Calculated properties

C3H3BrN2O3 (space group P21/m)
functional: rVV10
calculated direct band gap: 2.866 eV

NbHf4N4 (space group I4/m)
functional: hybrid DFT (HSE06)
cell volume per atom: 12.5 Å³/atom

Pt2NiCo (space group P-6m2)
functional: r2SCAN+rVV10
formation energy from the elements: -0.04 eV atom⁻¹

C18H10F6 (space group P-1)
functional: DFT (LDA)
cell volume per atom: 9.2 Å³/atom
experiment: volume 10.45 Å³/atom (183 K, diffraction)

ordered In0.8Al0.2P0.6Sb0.4 (space group Imm2), P = 8 GPa
functional: hybrid DFT (HSE06)
cell volume per atom: 25.2 Å³/atom

Ir2SrO6 (space group P-31m)
functional: DFT (LDA)
density of electronic states g(E) within roughly 0.2 eV on either side of the Fermi level: 0.859 states/eV per atom
spin polarization near the Fermi level: 22.21 %
max. atomic spin moment ms: 0.427 μ_B

L11 CuPt, -1% strain applied along the [11-20] axis
functional: DFT-PBEsol
cell volume per atom: 13.4 Å³/atom

Ag2CuIn2 (space group C2/m), +3% biaxial strain in the (010) plane, other dimensions held
functional: DFT (LDA)
density of electronic states g(E) within roughly 0.2 eV on either side of the Fermi level: 0.302 states/eV per atom
total energy per atom referenced to zero strain: 20.37 meV per atom
half-trace of the in-plane stress tensor (compression negative): 5.501 GPa

Sn2Rh (space group Cmce), (010) plane strained biaxially by +2%, remaining dimensions unchanged
functional: hybrid DFT (HSE06)
calculated band-gap energy: 0.00 eV
experiment: unstrained Sn2Rh (C16, I4/mcm): band gap 0 eV (a metal, no gap)

Sc4ZrS (space group C2/c)
functional: DFT (r2SCAN)
shortest S–neighbor distance in the first coordination shell: 2.479 Å
maximum distance from S to its first-shell neighbors: 2.547 Å

pyrochlore Bi2Sn2O7 (space group Fd-3m), +1% biaxial strain in the (110) plane
functional: HLE16
remark: doubtful
me*: 5.64 m0

Re3Se2Te4 (space group P-6m2)
functional: hybrid DFT (HSE06)
density of electronic states g(E) within roughly 0.2 eV on either side of the Fermi level: 0.388 states/eV per atom
spin polarization near the Fermi level: 84.96 %
max. atomic spin moment ms: 0.976 μ_B

Ni3Pt2Co2 (space group R-3m)
functional: DFT-PBEsol
B0: 244 GPa

PtTiO4 (space group Imm2)
functional: r2SCAN+D3(BJ)
energy at which optical absorption first reaches 10 per micrometre: 2.237 eV
reflectance at 589 nm: 29.86 %
refractive index at a wavelength of 589 nm: 3.369
absorption index k at 589 nm: 0.355
refractive index at a wavelength of 193 nm: 1.979
absorption index k at 193 nm: 1.847

VRu4Ge3 (space group I4/mmm)
functional: BEEF-vdW
cell volume per atom: 13.9 Å³/atom

Bi3Sn2Au6Sb (space group Amm2), +0.8% strain applied along the [001] axis
functional: hybrid DFT (HSE06)
calculated band-gap energy: 0.00 eV

PtCo3 (space group I4/mmm)
functional: MEAM (force field)
C44: 92.03 GPa
polycrystalline Poisson's ratio ν (Hill average): 0.334
longitudinal acoustic velocity (polycrystalline average): 5.079 km s⁻¹
transverse acoustic velocity vT in polycrystalline form: 2.534 km s⁻¹
Debye temperature from elastic constants: 364.4 K

SnCuPtSc (space group F-43m)
functional: DFT (r2SCAN)
formation energy from the elements: -0.71 eV atom⁻¹

CaTiPb2O6 (space group F-43m)
functional: DFT (LDA)
remark: doubtful: it includes the strain energy of another functional's geometry
formation energy from the elements: -2.21 eV atom⁻¹

SnCaS2 (space group R-3m)
functional: r2SCANh
remark: doubtful: it includes the strain energy of another functional's geometry
E − E(P4/mmm ordering): 41.69 meV per atom

P (elemental phosphorus) (space group P4_2/mnm)
functional: vdW-DF3-opt2
cell volume per atom: 17.9 Å³/atom
experiment: P (Cmce): volume 19.03 Å³/atom (293 K, diffraction)

cubic perovskite barium bismuth oxide, P = 2 GPa
functional: DFT-PBEsol
reflectance at 589 nm: 5.496 %
refractive index at a wavelength of 589 nm: 1.597
absorption index k at 589 nm: 0.125
refractive index at a wavelength of 193 nm: 2.362
absorption index k at 193 nm: 1.278

VTaHf5C3 (space group P3m1), P = 1.5 GPa
functional: WC
total magnetic moment per atom: 0.11 μB per atom

Fe6PtNi (space group P4/mmm), P4/mmm order with 33% unlike pairs
functional: PBEsol+SOC
remark: doubtful: the cells may differ in a second way, such as a distortion that only some of them made, so their differences needn't come from the stated change
E − E(Fm-3m ordering): -15.23 meV per atom